Calculated properties

| Crystal | Symmetry | Case | Functional | Remark | Transverse wave speed c_T in a polycrystalline solid [km s⁻¹] | Debye temperature Θ_D from the average sound velocity [K] | expt. |
|---|---|---|---|---|---|---|---|
| ScBa2TaO6 | P4/mmm | P4/mmm order with 67% unlike pairs | MACE-MPA-0 (machine-learned potential) | - | 3.654 | 495.5 | - |
| LiNbO3 | Cmcm, orthorhombic | - | PBEsol | - | 2.125 | 297.9 | LiNbO3 (R3c): transverse speed of sound 3.57 km/s; LiNbO3 (hexagonal, R3c): Debye temperature 560 K (single crystal) |
| Al3As2InSb2 | Amm2, orthorhombic | - | r2SCAN+D3(BJ) | - | 2.746 | 303.3 | - |
| AsCd2P3Sn2 | Cm, monoclinic | - | PET-OMAD-S (machine-learned potential) | - | 2.313 | 260.2 | - |
| Al3As2P | Imm2, orthorhombic | on the lattice of Ga3PAs2 | LDA | - | 3.641 | 434.8 | - |
| In2PAs | R3m | - | MACE-MPA-0 (machine-learned potential) | - | 2.205 | 242.0 | - |
| CdMnTe2 | I-42d, tetragonal | - | PBE | not the ground state | 1.550 | 160.3 | - |
| SiGe | Pmma | - | PBEsol | - | 3.772 | 447.4 | - |
| Al4As3P | P3m1, trigonal | - | PBE | - | 3.488 | 406.9 | - |
| AlGa2InO6 | Cm, monoclinic | - | PBE | - | 2.827 | 418.9 | - |
| hexagonal SeZn | - | - | PBE+D3(BJ) | - | 2.247 | 264.9 | SeZn (F-43m): transverse speed of sound 2.46 km/s, Debye temperature 278.5 K (from elastic constants, ultrasonic elastic constants at low temperature) |
| Al2As2InP | P3m1, trigonal | - | PBEsol | - | 2.988 | 345.2 | - |
| AlIn2N4Y | P1, triclinic | - | PET-OMat-S+D3(BJ) (machine-learned potential) | - | 3.002 | 409.1 | - |
| Li2HSCl | Imma | - | PBEsol | - | 1.740 | 220.2 | - |
| CNNbTa | C2, monoclinic | - | SevenNet-l3i5 (machine-learned potential) | - | 3.568 | 528.2 | - |
| InLiTe2 | Fd-3m, cubic | - | MACE-MPA-0 (machine-learned potential) | - | 1.736 | 190.3 | - |
| MoW2Zr | P2/m, monoclinic | - | PBE | - | 2.414 | 313.2 | - |
| BaO6SrTiZr | P4/n, tetragonal | - | rigid-ion Morse (force field) | doubtful | 3.966 | 553.3 | - |
| Mg3O4Zn | P4/mmm, tetragonal | - | PBEsol | - | 4.961 | 773.8 | - |
| Cd2MgTe4Zn | Pm, monoclinic | - | PBEsol | - | 1.694 | 177.6 | - |
| B3NP2 | P3m1 | - | PBEsol | - | 7.058 | 1086 | - |
| CdPb2Te3 | C2, monoclinic | - | rev-vdW-DF2 | - | 1.449 | 146.6 | - |
| 4H-Ag | - | started as P63/mmc | r2SCAN | - | 1.719 | 222.9 | Ag (Fm-3m): transverse speed of sound 1.61 km/s (polycrystal, 295 K); Ag (fcc, Fm-3m): Debye temperature 225 K |
| GeSn | P6_3mc, hexagonal | - | PET-MAD-S 1.6 (machine-learned potential) | - | 2.241 | 241.6 | - |
| N2OSiZr | P2_1, monoclinic | - | r2SCAN | - | 3.432 | 454.3 | - |
| AlAs4Ga3 | P-4m2, tetragonal | - | PBE | - | 2.939 | 337.7 | - |
| HfN3NbTi | P-3m1, trigonal | P-3m1 order with 33% unlike pairs | PET-OMat-S (machine-learned potential) | - | 3.772 | 566.8 | - |
| Al3As2BP2 | P3m1, trigonal | - | PBEsol | - | 3.820 | 471.2 | - |
| CGe3 | Pmn2_1, orthorhombic | - | GFN1-xTB (tight binding) | - | 3.095 | 390.9 | - |
| cubic perovskite GaLaO3 | - | - | PBEsol | - | 3.848 | 563.4 | - |
| Al2InN5Sc2 | C2/c, monoclinic | - | PET-OMat-S (machine-learned potential) | - | 5.029 | 753.8 | - |
| GeC3O8 | C2 | - | PBEsol | - | 4.573 | 723.6 | - |